crystal	symmetry	experiment	functional	longitudinal acoustic velocity (vL) [km/s]	transverse speed of sound [km/s]	Debye characteristic temperature [K]
half-Heusler TiNiSn	F-43m	Debye temperature = 417 K (calorimetric, low-temperature specific heat)	rev-vdW-DF2	5.55	3.10	398